First-principles data

Compound; Space group; Case; Theory; Remark; Result; observed
lead selenide (PbSe); R3, No. 146; -; r²SCAN+rVV10; -; magnetization M 0.0 μ_B/atom; -
potassium yttrium fluoride (KYF4); P4/mmm, No. 123; no spin; PBE; -; average volume per atom 16 Å3/atom; KYF4 (P32): volume = 16.39 Å³/atom (293 K, diffraction)
OsAl2; I4/mmm; -; PBE; -; computed bandgap 0.3 eV; -
tetragonal BaC2; I4/mmm, No. 139; -; diffusion Monte Carlo on cohesion (with LDA's fixed nodes); -; DMC cohesive energy 5.80 eV per atom; -
LaNi13; Fm-3c; -; r²SCAN+rVV10; -; computed bandgap 0.0 eV; -
RbGeSi2As3; Cmc21, No. 36; -; r2SCAN; -; E_f -0.3 eV per atom; -
calcium silver tin telluride (CaAg4SnTe4); P4mm, No. 99; -; HSEsol; -; "computed smallest direct band-gap energy Eg,dir 0.54 eV; theoretical density 7.13 g/cm3; energy relative to competing phases 25 meV per atom"; -
IrTeBr; P63mc, No. 186; -; r2SCAN; -; electronic part of the relative permittivity at the r²SCAN level 9.17; -
Al(OH)F2; C2/m, No. 12; -; HSE06; -; computed smallest direct band-gap energy Eg,dir 7.33 eV; -
TbMg6; R-3m; -; PBE; 4f moments left out; magnetization M 0.0 μ_B/atom; -
Rb2AlF5; P4/mmm; -; r²SCAN+rVV10; -; average volume per atom 18 Å3/atom; -
elpasolite Cs2KAlF6; -; -; r²SCAN0; -; computed bandgap 10.6 eV; -